DFT results

PET-MAD-S 1.6+D3(BJ) (machine-learned potential) gives InSe (space group C2/m) (-1.5% biaxial strain in (100), no Poisson relaxation) (remark: doubtful: it relaxed to a cell whose proportions differ from the given one's by over 8%) a strain energy of 3.078 meV atom⁻¹ and an average in-plane stress (tensile positive) of -1.262 GPa.
DFT (PBEsol) predicts that Cd2Pb3S3Te2 (space group R3m) (+3% [1-100] uniaxial strain, lateral dimensions fixed) has a CBM effective mass of 0.24 mₑ.
DFT-LDA predicts that C13H6F3I2N (space group P212121) (external pressure of 6 GPa) has an average volume per atom of 10 Å^3/atom. As measured, C13H6F3I2N (P212121) at ambient pressure has a volume of 13.91 Å³/atom (120 K, diffraction).
optB88-vdW predicts that MoPtCo (space group Cmmm) has a density of electronic states g(E) within roughly 0.2 eV on either side of the Fermi level of 1.172 states/eV per atom.
vdW-DF gives CrAs2 (space group P-6m2) a K0 of 75 GPa.
hybrid DFT (HSE06) predicts that Ti2CrSiC4 (space group P3m1) (in the WTi2SiC4 lattice) has a maximum site-projected spin moment of 2.420 Bohr magnetons.
hybrid DFT (HSE06) predicts that LuMg4La3 (space group P4/mmm) (+2.25% biaxial strain in (001), no Poisson relaxation) has a density of electronic states g(E) within roughly 0.2 eV on either side of the Fermi level of 1.024 states/eV per atom, a strain energy of 7.578 meV atom⁻¹ and an average in-plane stress (tensile positive) of 1.633 GPa.
MGGAC predicts that La5P4Sb (space group R-3m) has a density of electronic states g(E) within roughly 0.2 eV on either side of the Fermi level of 0.108 states/eV per atom.
GLLB-SC gives Ga2Si2O7 (space group C2/m) (-3.6% [001] uniaxial strain, lateral dimensions fixed) (remark: doubtful: the differences between the cells may be largely numerical noise or rounding) a CBM effective mass of 0.44 mₑ.
GLLB-SC predicts that ZrSn2PtS8 (space group P3m1) (+3% uniaxial strain along [1-100]) has a calculated band gap of 1.4 eV.
PET-OMat-S (machine-learned potential) gives ordered Tl2Se2.5Te0.5 (space group I4/m) (external pressure of 1 GPa) an average volume per atom of 28 Å^3/atom.
DFT-LDA gives SbGaF6 (space group R-3) (remark: doubtful) a hole conductivity effective mass (directional harmonic mean) of 2.101 mₑ.